First-principles data

Calculations on ZrReSe4 (P-6m2) with r2SCAN+rVV10 yield a DOS within ~0.2 eV of E_F of 0.582 states/eV per atom.
Calculations on Ni3Hg2Ga (P4/mmm, No. 123) with r²SCAN yield a DOS within ~0.2 eV of E_F of 0.523 states/eV per atom.
With PBE, we obtain for cubic Mn3Ga (Fm-3m, No. 225) (+1.5% [110] uniaxial strain) a DOS within ~0.2 eV of E_F of 0.911 states/eV per atom, a Fermi velocity averaged over the Fermi surface of 1.643 10⁵ m/s and a maximum site-projected spin moment of 2.697 μ_B. When unstrained Mn3Ga (I4/mmm) is measured, the ordered moment is 3 μB (powder, for Mn, neutron diffraction).
Calculations on SnWN2Se2 (P4mm, No. 99) with r²SCAN yield a DOS within ~0.2 eV of E_F of 0.379 states/eV per atom.
With PBEsol, we obtain for TiTaW6 (Pmmm) (-0.8% biaxial strain in the (001) plane) a DOS within ~0.2 eV of E_F of 0.483 states/eV per atom, a strain energy of 3.146 meV/atom and an average in-plane stress (tensile positive) of -3.738 GPa.
Calculations on InGa2N2As (P3m1, No. 156) (-3% equibiaxial strain in (11-20)) with PBE+D3(BJ) yield a DOS within ~0.2 eV of E_F of 0.106 states/eV per atom.
Calculations on CuNi3Zn4 (I4/mmm) (+0.8% biaxial strain in the (001) plane) with r²SCAN yield a DOS within ~0.2 eV of E_F of 0.384 states/eV per atom, a strain energy of 0.675 meV/atom and an average in-plane stress (tensile positive) of 0.945 GPa.
Calculations on HfIr3 (Pm-3m) with RPBE yield a DOS within ~0.2 eV of E_F of 0.731 states/eV per atom and a Fermi velocity averaged over the Fermi surface of 4.709 10⁵ m/s.
With PBE+D3, we obtain for SbTe3 (R3m, No. 160) (pressurized to 4 GPa) a DOS within ~0.2 eV of E_F of 0.606 states/eV per atom and a Fermi velocity averaged over the Fermi surface of 8.004 10⁵ m/s.
Calculations on MoCo2Ni (Pmm2, No. 25) (in the MnCo2Ni lattice) with PBEsol yield a DOS within ~0.2 eV of E_F of 1.150 states/eV per atom, a Fermi velocity averaged over the Fermi surface of 2.540 10⁵ m/s, an electron spin polarization in an energy window around E_F of -21.17 % and a maximum site-projected spin moment of 1.107 μ_B.
With PBE, we obtain for a 2D sheet of Re3S5Se a DOS within ~0.2 eV of E_F of 0.316 states/eV per atom.
With PBE, we obtain for WTiSi2 (Pmm2, No. 25) (+1% equibiaxial strain in (001)) a DOS within ~0.2 eV of E_F of 0.407 states/eV per atom and a Fermi velocity averaged over the Fermi surface of 5.962 10⁵ m/s.
Calculations on TaW4CN4 (P-6m2, No. 187) (+3% equibiaxial strain in (0001)) with PBE (remark: doubtful: the k-mesh, or the interpolation on it, may be too coarse) yield a DOS within ~0.2 eV of E_F of 0.419 states/eV per atom.
Calculations on EuTe (Fm-3m, No. 225) with SCAN (remark: doubtful) yield a DOS within ~0.2 eV of E_F of 0.411 states/eV per atom and an electron spin polarization in an energy window around E_F of 94.57 %.
With PBE, we obtain for MoSi2-type Hf2Cu (I4/mmm, No. 139) a DOS within ~0.2 eV of E_F of 0.505 states/eV per atom and a Fermi velocity averaged over the Fermi surface of 3.774 10⁵ m/s.
With PBEsol, we obtain for Ru3Si (Fm-3m, No. 225) (in the Fe3Si lattice) a DOS within ~0.2 eV of E_F of 1.284 states/eV per atom and a Fermi velocity averaged over the Fermi surface of 2.642 10⁵ m/s.
With r²SCAN, we obtain for Fe2O3 (R-3c) (+1.5% biaxial strain in the (10-10) plane) a DOS within ~0.2 eV of E_F of 0.730 states/eV per atom, an electron spin polarization in an energy window around E_F of -21.81 % and a maximum site-projected spin moment of 3.261 μ_B. As measured, unstrained Fe2O3 (α, corundum, R-3c) has an ordered moment of 5 μB (for Fe, approximate, neutron diffraction).
Calculations on Ti4Ir5Ni (P4/mmm, No. 123) with PBE (remark: doubtful) yield a DOS within ~0.2 eV of E_F of 0.918 states/eV per atom and a maximum site-projected spin moment of 0.127 μ_B.
Calculations on RuIr (P4/mmm, No. 123) (+1.5% [001]/[110] shear strain) with r²SCAN yield a DOS within ~0.2 eV of E_F of 0.842 states/eV per atom and a Fermi velocity averaged over the Fermi surface of 7.240 10⁵ m/s.
With PBE, we obtain for Nb2WCN2 (P3m1, No. 156) a DOS within ~0.2 eV of E_F of 0.189 states/eV per atom.
With PW91, we obtain for Nb2Cr2CN (P4mm, No. 99) a DOS within ~0.2 eV of E_F of 0.407 states/eV per atom.
Calculations on Ni2Ga3 (P-3m1, No. 164) with PBE yield a DOS within ~0.2 eV of E_F of 0.286 states/eV per atom.
With PBE, we obtain for Cs2IrCl3I3 (R3m, No. 160) a DOS within ~0.2 eV of E_F of 0.798 states/eV per atom, an electron spin polarization in an energy window around E_F of -83.02 % and a maximum site-projected spin moment of 0.498 μ_B.
With PW91, we obtain for CaPt5 (P6/mmm, No. 191) (+2% equibiaxial strain in (11-20)) a DOS within ~0.2 eV of E_F of 0.616 states/eV per atom.
Calculations on MnPt3 (Pm-3m) (on the lattice of MnNi3) with PBE yield a DOS within ~0.2 eV of E_F of 0.778 states/eV per atom, an electron spin polarization in an energy window around E_F of 43.98 %, a shear modulus (VRH average) of 259.6 GPa, a VRH Young's modulus of 701.7 GPa, a single-crystal elastic constant C11 of 1002 GPa and a single-crystal elastic constant C12 of 682.9 GPa.
Calculations on Ag3Zn3Ge2 (Pmm2) (+2.4% biaxial strain in the (001) plane) with r2SCAN+D3(BJ)-ATM yield a DOS within ~0.2 eV of E_F of 0.328 states/eV per atom, a strain energy of 4.127 meV/atom and an average in-plane stress (tensile positive) of 1.420 GPa.
Calculations on MnFePt6 (Fm-3m) with PBE yield a DOS within ~0.2 eV of E_F of 0.885 states/eV per atom, an electron spin polarization in an energy window around E_F of -2.14 %, a shear modulus (VRH average) of 88.82 GPa, a VRH Young's modulus of 234.9 GPa, a single-crystal elastic constant C11 of 307.7 GPa and a single-crystal elastic constant C12 of 177.1 GPa.
Calculations on TaVC2 (P-6m2, No. 187) with LDA yield a DOS within ~0.2 eV of E_F of 0.437 states/eV per atom.
With SCAN, we obtain for L12 Pt3In a DOS within ~0.2 eV of E_F of 0.664 states/eV per atom and a Fermi velocity averaged over the Fermi surface of 4.101 10⁵ m/s.
Calculations on Ta (Im-3m, No. 229) with PBEsol yield a DOS within ~0.2 eV of E_F of 1.305 states/eV per atom, a Fermi velocity averaged over the Fermi surface of 6.127 10⁵ m/s and a T_m of 3065 K. Experimentally, Ta (Im-3m) has a melting point of 3269 K (commercially pure).
With r²SCAN, we obtain for KLaSnRuO6 (F-43m) a DOS within ~0.2 eV of E_F of 0.413 states/eV per atom, an electron spin polarization in an energy window around E_F of -99.74 % and a maximum site-projected spin moment of 1.408 μ_B.
Calculations on K2TaCl6 (Fm-3m, No. 225) with PBEsol yield a DOS within ~0.2 eV of E_F of 0.692 states/eV per atom.